Simulation summary

## AgMgSrZn (#160)
PBEsol results
Debye characteristic temperature from elastic data: 219.5 K

## MoNi3 (P63/mmc)
MACE-MPA-0 (machine-learned potential) results
lowest zone-centre optic mode frequency (negative when imaginary): 95.43 cm⁻¹

## AgVZr (#129)
PBEsol results
heat of formation: -0.02 eV per atom

## Cd₂Mg₃S₆Zn (#115)
PBEsol results
lowest zone-centre optic mode frequency (negative when imaginary): 41.52 cm⁻¹
⟨ε_∞⟩: 5.066
mean κ_lat (T = 300 K): 8.234 W/m-K
κ_lat ⊥ c at 300 K: 9.643 W/m-K
κ_ph ∥ c at 300 K: 5.418 W/m-K
lattice thermal conductivity (κ_xx + κ_yy + κ_zz)/3 at 300 K with one isotope per element: 8.476 W/m-K

## CMoNTi (#99)
r2SCAN results
heat of formation: -0.81 eV per atom

## SrCa2TeO6 (R-3)
HSE06 results
electron effective mass: 0.45 m_e

## AgBaP (#187)
PBEsol results
V/N: 25.2 A^3/atom
experiment: AgBaP (P63/mmc): volume = 25.76 Å³/atom (diffraction)

## Cs₂KNaSe₂ (#99)
SevenNet-l3i5 (machine-learned potential) results
heat of formation: -0.91 eV per atom

## Co₄FeMn (#191), -1.2% uniaxial strain along [0001]
PBEsol+SOC results
remark: doubtful
computed bandgap: 0.00 eV

## Bi₂Cl₂STe (#156), -1% uniaxial strain along [0001]
rVV10 results
remark: without LO-TO splitting
maximum zone-center phonon frequency (no LO-TO splitting): 236 cm⁻¹

## Mg₄STe₃ (#31)
TPSS results
electron effective mass: 0.20 m_e

## L12 Ni₃Ti (#221)
optB88-vdW results
remark: without LO-TO splitting
maximum zone-center phonon frequency (no LO-TO splitting): 266 cm⁻¹

## Sr2Ge3Al (P-6m2)
PBEsol results
orientationally averaged unscreened plasma frequency: 4.275 eV
intraband plasma energy for polarisation parallel to the basal plane: 4.829 eV
Drude ħω_p (c-axis component): 2.860 eV
bulk resistivity × MFP, directional mean: 18.66 10⁻¹⁶ Ω m²
basal-plane ρλ: 15.13 10⁻¹⁶ Ω m²
out-of-plane (c-axis) ρλ product: 35.01 10⁻¹⁶ Ω m²

## CdMgS₃Sn (#156), +0.5% biaxial strain in the (11-20) plane
r²SCAN+D3(BJ) results
total energy per atom referenced to zero strain: 0.413 meV per atom
average in-plane stress (tensile positive): 0.642 GPa

## I₃K₂Na (#164)
vdW-DF2 results
remark: without LO-TO splitting
maximum zone-center phonon frequency (no LO-TO splitting): 138 cm⁻¹

## MgY2ScO (P4/mmm)
HISS results
remark: doubtful: it relaxed to a cell whose proportions differ from the given one's by over 8%
DOS near E_F (about ±0.2 eV): 0.634 states/eV per atom
Voigt–Reuss–Hill shear modulus: 51.82 GPa
polycrystalline Young's modulus (Hill): 124.6 GPa
second-order elastic constant C11: 117.0 GPa
second-order elastic constant C12: 7.86 GPa
second-order elastic constant C13: 64.69 GPa